DFT results

## Ba<sub>4</sub>SeS<sub>5</sub> (Cm)
DFT (PBEsol) results
static permittivity: 20

## LaIrH<sub>6</sub> (R-3m), (11-20)-plane biaxial strain: +1.2%
DFT (r2SCAN) results
static permittivity: 29

## In<sub>3</sub>Ga<sub>2</sub>P<sub>5</sub> (Imm2)
DFT (PBEsol) results
remark: doubtful
static permittivity: 14

## RbBeSb (P-6m2)
DFT (PBEsol) results
remark: doubtful
static permittivity: 10

## lithium zinc orthophosphate (I-4), +1% uniaxial deformation along [100], cell otherwise fixed
DFT (r2SCAN) results
static permittivity: 6

## RbIn<sub>2</sub>TlSe<sub>4</sub> (P-6m2)
DFT (PBEsol) results
remark: doubtful
static permittivity: 20

## ScNbO4 (C2/c)
DFT (PBEsol) results
static permittivity: 31

## NaAuPbSe<sub>2</sub> (P2/c)
DFT (r2SCAN) results
static permittivity: 17

## chalcopyrite copper aluminium disulphide, +1% axial strain in the [001] direction
r²SCAN+D3(BJ) results
static permittivity: 8
measured: unstrained CuAlS2 (I-42d): static permittivity 7.78 (average over crystal directions)

## YCuS<sub>2</sub> (P-42<sub>1</sub>m)
r²SCAN+D3(BJ) results
static permittivity: 16

## Rb4OBrI (I4mm), on the lattice of K4OBrI
DFT (r2SCAN) results
remark: doubtful
static permittivity: 7

## Zn<sub>2</sub>Sb<sub>2</sub>O<sub>7</sub> (C2/c), using the Zn<sub>2</sub>V<sub>2</sub>O<sub>7</sub> cell parameters
DFT (r2SCAN) results
static permittivity: 17

## YGaF<sub>6</sub> (R-3), using the InGaF<sub>6</sub> cell parameters
DFT (PBEsol) results
static permittivity: 8

## AgZnAsO<sub>4</sub> (I-4)
r²SCAN+D3(BJ)-ATM results
static permittivity: 8

## Ca<sub>3</sub>MgO<sub>4</sub> (Cmmm), +1.6% axial strain in the [001] direction
r²SCAN+D3(BJ) results
static permittivity: 18
measured: Ca3MgO4 (alloy, Fm-3m): static permittivity 10 (film, 15 nm, capacitance-voltage)

## LiTiIrSn (F-43m)
DFT (PBEsol) results
remark: doubtful
static permittivity: 32